compound  symmetry  theory  volume [Å³/atom]  measured
Ca2CrRuO6  C2/m  r²SCAN+U  11.1  -
Sc2TiPtN  P4/mmm  r2SCAN  15.5  -
Ba6S5F  C2/m, no. 12  r²SCAN+rVV10  30.8  -
Nd2O2(O2)  C2/m, no. 12  r2SCAN  14.6  -
Pd4BBi  C2/c, no. 15  r2SCAN  15.7  -
Zr4NSe5  C2/m  r2SCAN  21.2  -
MgNi2Sn  P6_3/mmc, no. 194  r2SCAN  14.8  MgNi2Sn (Fm-3m): volume 14.17 Å³/atom (diffraction)
ScAl7  Fm-3m, no. 225  r2SCAN  16.7  -
Rb2LiCoF6  Immm, no. 71  r²SCAN+U  13.6  -
Ba6Cu2N  P2_1/c, no. 14  r2SCAN  39.4  -
Hf3Ti2Ga3  P6_3/mcm, no. 193  r2SCAN  18.1  -
La5Cu4P4O4Cl2  I4/mmm, no. 139  r2SCAN  17.8  -
Sr2Mg12Pt7  P-6  r2SCAN  20.0  -
Pd8SbTe2  C2/m, no. 12  r2SCAN  17.2  -
LaPtCuAl2  P4/nmm, no. 129  r2SCAN  19.2  -
La3Mg2Au3Al  Amm2, no. 38  r2SCAN  24.7  -
ZrTaNb2  P4/mmm  r2SCAN  19.2  -
IrCu2Ga8  C2/m, no. 12  r2SCAN  16.2  -
Y6Co2Ga  Immm  r2SCAN  24.9  -
Pu2Pt2Sn  P4/mbm, no. 127  r2SCAN  22.7  -
Y2Zr24O51  Pmm2, no. 25  r2SCAN  11.5  -
FeRhIr4  Pmmm  r2SCAN  13.8  -
Zr3SnCN  P-3m1, no. 164  r2SCAN  15.9  -
ZrTiMo14  Cmmm, no. 65  r2SCAN  15.9  -
Ba6Ge2ON  P2_1/c, no. 14  r²SCAN+rVV10  30.9  -
Ta2Ru5P  Pbam  r2SCAN  14.2  -
SrZrNbIr2  I-4m2, no. 119  r2SCAN  22.1  -
Ba2CdO2Br2  C2/m, no. 12  r²SCAN+rVV10  25.4  -
LaZrIr2Zn  I-4m2, no. 119  r2SCAN  20.5  -
Cu2MgSnTe4  I-42m, no. 121  r²SCAN+rVV10  29.5  -
SrCaAg2I6  R-3, no. 148  r²SCAN+rVV10  39.6  -
RbHgSbCl6  P312, no. 149  r²SCAN+rVV10  32.1  -